compound & space group & system & theory & remark & result & observed \\
\hline
MgAu2Ga & Fm-3m & +1.6% biaxial strain in the (001) plane & DFT (LDA) & - & density of states within about 0.2 eV of the Fermi energy 0.300 states/eV per atom; Fermi velocity averaged over the Fermi surface 10.20 10⁵ m/s & - \\
Ti17O47 & #10 & - & DFT (LDA) & - & net magnetic moment μ 0.00 μ_B/atom & - \\
HoSCl & #59 & at 2 GPa & HSE06+D3(BJ) & - & largest on-site spin moment 3.949 μ_B & - \\
Mn2YC2 & #139 & AFM, alternating (100) planes & PBEsol+SOC & - & density of states within about 0.4 eV of the Fermi energy 0.870 states/eV per atom; largest on-site spin moment 0.000 μ_B; energy relative to the FM-initialized state 11.83 meV per Mn atom & - \\
Pb2Sn2GeSTe4 & #44 & +0.5% isotropic strain within the (001) plane & HSE06@PBE & - & calculated direct gap Eg,dir 0.964 eV & - \\
ordered In0.75Ga0.25Te0.25S0.75 & #6 & - & DFT-PBEsol & without LO-TO splitting & highest Γ-point phonon frequency 323 1/cm & - \\
La2LuAlO6 & I4/m & - & DFT-HSE06 & - & average volume per atom 12.6 Å³ per atom & - \\
CdSiF6 & #148 & - & WC & - & average volume per atom 11.9 Å³ per atom & - \\
HgAg2SiS4 & #31 & -1.5% isotropic strain within the (001) plane & MACE-MPA-0 (machine-learned potential) & - & total energy per atom referenced to zero strain 2.555 meV per atom; mean in-plane stress σ∥ (positive = tensile) -1.178 GPa & - \\
CrPdTe4 & #10 & - & vdW-DF-cx & - & density of states within about 0.2 eV of the Fermi energy 0.427 states/eV per atom; spin polarisation of the electronic states near the Fermi level 19.97 %; largest on-site spin moment 3.038 μ_B & - \\
CdMg3RbP3 & #25 & - & DFT (LDA) & - & Hill shear modulus 20.81 GPa; Hill Young's modulus EH 52.86 GPa; ν (Hill average) 0.270; isotropic aggregate VP 4.477 km/s; polycrystalline transverse sound velocity 2.511 km/s & - \\
Al3CoMn2 & #123 & +1.5% isotropic strain within the (001) plane & DFT-PBEsol & - & strain component in the direction normal to (001) -2.228 % & - \\
ZnV4C2As & #187 & uniaxial strain ∥ [11-20]: +1.5%, transverse dimensions constant & DFT-HSE06 & - & density of states within about 0.2 eV of the Fermi energy 0.371 states/eV per atom; total energy per atom referenced to zero strain 3.090 meV per atom; stress along the uniaxial loading direction (positive for tension) 5.348 GPa & - \\
rock-salt zinc(II) selenide & - & - & HSE06+D3(BJ) & doubtful: it includes the strain energy of another functional's geometry & relative energy vs. the R-3m polymorph 81.69 meV per atom & - \\
cubic silver orthophosphate & - & uniaxial strain ε = -1.6% along [001] & DFT-PBEsol & - & average volume per atom 13.3 Å³ per atom & unstrained Ag3PO4 (P-43n): volume 13.68 Å³/atom (diffraction) \\
AuPt2Eu6 & #162 & - & PET-OMat-S (machine-learned potential) & - & Hill shear modulus 13.72 GPa; Hill Young's modulus EH 35.73 GPa; elastic constant C11 46.98 GPa; elastic constant C12 22.82 GPa; elastic constant C13 22.53 GPa; elastic constant C33 41.58 GPa & - \\
lithium hexafluorohafnate (Li2HfF6) & #162 & at 6 GPa & DFT-PBEsol & - & frequency of the lowest Γ-point optical mode (negative values denote imaginary frequencies) 141.0 1/cm; one-third of the trace of the high-frequency dielectric tensor 2.401; directionally averaged long-wavelength refractive index 1.549; birefringence (ne − no) 0.004 & - \\
Ti4PtS10 & C2/m & - & r2SCAN+rVV10 & - & min. Ti–1NN distance 2.411 Å; first-shell Ti bond distance (max.) 2.434 Å & - \\
Ba2UCoO6 & Fm-3m & - & PBEsol+U & - & net magnetic moment μ 0.30 μ_B/atom & - \\
Al2Cu6Ni3Ir & #156 & - & DFT-r2SCAN & - & density of states within about 0.4 eV of the Fermi energy 0.491 states/eV per atom & - \\
Cu4As6N12O & #217 & cell parameters taken from Cu4P6N12O & HSE03 & - & calculated energy gap 0.00 eV & - \\
Bi2NiSc & #129 & at 0.5 GPa & PET-OMat-S (machine-learned potential) & - & average volume per atom 22.4 Å³ per atom & - \\
orthorhombic Al6Mn & - & - & DFT-HSE06 & - & average volume per atom 15.0 Å³ per atom & - \\
SrTe3 & #113 & - & SevenNet-0 (machine-learned potential) & doubtful & elastic constant C44 9.18 GPa; ν (Hill average) 0.331; isotropic aggregate VP 2.749 km/s; polycrystalline transverse sound velocity 1.383 km/s; Debye temperature (elastic) 143.1 K & - \\